Calculated properties

ZnMgO2 (space group P3m1), neutral missing oxygen atom (V_{O}) (site 5 of 6), supercell of 48 atoms | PBE0@PBE | calculated largest Eg near the Fermi energy 3.205 eV | calculated E_LUMO − E_HOMO 3.205 eV [expt.: ZnMgO2 (alloy, P63mc): band gap 4.5 eV (film)]